Computed values

r²SCAN gives V$_6$CrNi [Cmmm, orthorhombic] a V/N of 12.5 Å3/atom.
r²SCAN gives Hf$_2$Zr$_2$Co$_2$In$_5$ [P2/m, monoclinic] a V/N of 20.1 Å3/atom.
r²SCAN gives Hf$_3$PdN [Cmcm, orthorhombic] a V/N of 16.4 Å3/atom.
r²SCAN predicts that L12 TaCo3 [Pm-3m] has a V/N of 11.8 Å3/atom. In the lab, it shows a volume of 12.36 Å³/atom (diffraction).
r2SCAN+rVV10 gives AcPSe [I4mm] a V/N of 27.2 Å3/atom.
r²SCAN gives dicalcium ruthenate (Ca$_2$RuO$_4$) [Cmce, orthorhombic] a V/N of 12.4 Å3/atom. Measurements on Ca2RuO4 (Pbca) find a volume of 12.69 Å³/atom (diffraction).
r²SCAN predicts that LiTaSe$_3$ [C2, monoclinic] has a V/N of 23.5 Å3/atom.
r2SCAN+rVV10 predicts that Ca2Sn2As3 [C2/m] has a V/N of 27.1 Å3/atom.
r2SCAN+U gives Li$_5$Mn$_3$Fe$_2$O$_{10}$ [P-1, triclinic] a V/N of 9.1 Å3/atom.
r2SCAN+U predicts that TlMnO$_3$ [C2/c, monoclinic] has a V/N of 11.7 Å3/atom.
r²SCAN gives LaInS$_3$ [Pnma, orthorhombic] a V/N of 22.2 Å3/atom.
r2SCAN+rVV10 predicts that C$_6$H$_{18}$Cl$_2$N$_{18}$NiO$_4$ [P3, trigonal] has a V/N of 9.1 Å3/atom. In experiments on it, the volume is 9.35 Å³/atom (298 K, diffraction).